Compound & Symmetry & Method & Enthalpy of formation [eV/atom] & experimental value \\
\hline
MgInI$_{4}$ & P222 & r2SCAN+rVV10 & -0.83 & - \\
ScMg$_{2}$H$_{6}$ & I4/mmm & PBE & -0.28 & - \\
Ag$_{3}$CuF$_{6}$ & I4/m & r²SCAN & -1.43 & - \\
BaTaPN$_{4}$ & I-4 & r²SCAN & -1.08 & - \\
tetragonal YOCl & P4/nmm & r2SCAN+rVV10 & -3.51 & formation enthalpy -1005 kJ/mol (powder, 298 K, solution calorimetry in 4 N HCl) \\
Mn3CAs & P-4m2 & r²SCAN & -0.13 & - \\
Zr$_{3}$Ni$_{2}$CuGa$_{3}$ & P-62m & r²SCAN & -0.61 & - \\
inverse perovskite La$_{3}$SnN & - & PBE & -0.99 & - \\
CdCl2-type NiCl2 & R-3m & r2SCAN+U+rVV10 & -1.04 & formation enthalpy -305.5 kJ/mol, or -1.055 eV/atom (CdCl2 type) \\
K$_{2}$TaCl$_{6}$ (potassium hexachlorotantalate(IV)) & Fm-3m & PBE & -1.65 & formation enthalpy -1684 kJ/mol (powder, 298.15 K, National Bureau of Standards evaluation of thermochemical measurements) \\
half-Heusler ScPdBi & F-43m & r2SCAN+rVV10 & -0.91 & - \\
La$_{2}$C$_{6}$Sb & R-3m & r2SCAN+rVV10 & -0.44 & - \\
GaMo$_{4}$S$_{8}$ & F-43m & PBEsol & -0.87 & - \\
CaNb3O6 & P-62m & r²SCAN & -2.87 & - \\
NaCuSe & P4/nmm & PBE & -0.59 & - \\
LiMnTiO4 & C2/c & PBE & -2.36 & - \\